Computed values

[DFT (LDA)] HfTeSe4 [C2/m]: electron band mass = 0.12 mₑ
[DFT-HSE06] Pt4AuNi5 [P4/mmm], spin-paired calculation: density of states within about 0.4 eV of the Fermi energy = 1.062 states/eV per atom
[DFT-PBEsol] Ce2Cu2Cd [Immm]: calculated band gap Eg = 0.0 eV
[vdW-DF3-opt2] nevskite (BiSe): formation enthalpy = -0.3 eV per atom; vs observed: formation enthalpy = -46.1 kJ/mol (298.15 K)
[DFT (LDA)] ZrTe2 [P6_3mc], +3.6% axial strain in the [11-20] direction: density of states within about 0.2 eV of the Fermi energy = 0.331 states/eV per atom
[DFT (LDA)] AuCu3Sn4 [C2/m]: density of states within about 0.2 eV of the Fermi energy = 0.321 states/eV per atom
[DFT-PBEsol] wurtzite ZnSe [P6_3mc], -0.75% axial strain in the [1-100] direction: V/N = 22 A^3/atom; vs observed: unstrained ZnSe (P63mc): volume = 22.39 Å³/atom (diffraction)
[DFT (LDA)] Zn4N [Pm-3m]: formation enthalpy = 0.3 eV per atom
[DFT-HSE06] TiCr2S6 [C2/m], -1.5% axial strain in the [010] direction: density of states within about 0.2 eV of the Fermi energy = 0.290 states/eV per atom, spin polarization around the Fermi energy = 35.82 %, maximum atom-resolved spin moment = 2.795 Bohr magnetons
[DFT-PBEsol] MnCo2Ni4Pt [Fmm2]: V/N = 11 A^3/atom
[DFT-HSE06] MoOBr2 [C2/m], at 6 GPa: density of states within about 0.2 eV of the Fermi energy = 0.174 states/eV per atom
[DFT-HSE06] PbZn3S2Se2 [Pmm2]: calculated band gap Eg = 1.7 eV